Calculated properties

SSnTe [P3m1, no. 156], Sb_Te (site 2 of 2), 1-in-8 replacement by r2SCAN+D3(BJ) -> density of states within about 0.4 eV of the Fermi level 0.394 states/eV per atom
AlN₂Sc [P4/mmm, no. 123] by revPBE -> calculated band gap 0.73 eV
O₈Ti₃Zn₂ [R3̄m, no. 166], (0001) surface, film 9.4 angstroms in thickness by RPBE -> ionization potential 6.54 eV
GaInO₆Sc₂ [R3, no. 146], Cd_Ga, 1-in-4 replacement by DFT (PBE) -> net spin moment of the cell 1 μB, largest spin moment on one atom 0.099 μB
As₃Sb [R3m, no. 160] by PET-OMat-S (machine-learned potential) (remark: doubtful: the cell and its end members may not have kept one structure) -> energy of mixing from Sb and As in the R-3m structure 9.423 meV/atom
Fe₂O₃ [R3̄c, no. 167] by vdW-DF-cx -> density of states within about 0.4 eV of the Fermi level 0.729 states/eV per atom, spin polarisation near the Fermi level -80.96 %, largest spin moment on one atom 0.938 μB [experiment: Fe2O3 (α, corundum, R-3c): ordered moment = 5 μB (for Fe, approximate, neutron diffraction)]
N₂SnZn [P6̄m2, no. 187], (112̄0) surface, film 7.3 angstroms in thickness by PBE+D3 -> density of states within about 0.2 eV of the Fermi level 0.258 states/eV per atom
MoNbTe₈W₂ [Pm, no. 6] by DFT (LDA) -> density of states within about 0.4 eV of the Fermi level 0.332 states/eV per atom
Si₃Sn [P3m1, no. 156], (112̄0) surface, 8.0 Å thick hydrogen-passivated film by DFT (PBEsol) -> ionization potential 4.75 eV
Fe₃Sn [P6₃/mmc, no. 194], (0001) surface, film 8.5 angstroms in thickness by DFT (PBE) -> work function 4.31 eV
pseudobrookite MgO₅Ti₂ by MACE-MPA-0+D3(BJ) (machine-learned potential) -> volume 11.5 Å³ per atom [experiment: volume = 11.37 Å³/atom (diffraction)]
AlAs₈Ga₄In₃ [Pm, no. 6] by DFT (PBE) -> calculated gap between filled and empty levels 0.000 eV
SnSi3C4 [P3m1], B substituting for C (site 1 of 4), under -1.5% of biaxial strain in the (0001) plane (on the ordered crystal's own axes), 1 in 16 by optB88-vdW (remark: doubtful: it includes the strain energy of another functional's geometry) -> substitution energy 1.58 eV
CdNiTi [P6̄2m, no. 189] by DFT (PBEsol) -> lattice constant a 7.430 Å, lattice constant c 2.804 Å, density 8.137 g/cm³, mean distance to the nearest neighbour 2.642 Å, mean distance from Cd to its 12 nearest neighbours 2.779 Å
Bi₂LaLi₃, thin (101̄0)-oriented layer, roughly 12 Å in thickness, outermost Li sites occupied by In by DFT (PBEsol) -> mean distance to the nearest neighbour 2.917 Å, height between the outermost atoms 11.44 Å, distance from a replaced site to the nearest atom of the rest of the film 2.999 Å
Br₄Hf₂N₄TiZr [Fmm2, no. 42], 2D sheet, thickness of 2 layers by HSEsol -> calculated smallest direct gap 2.247 eV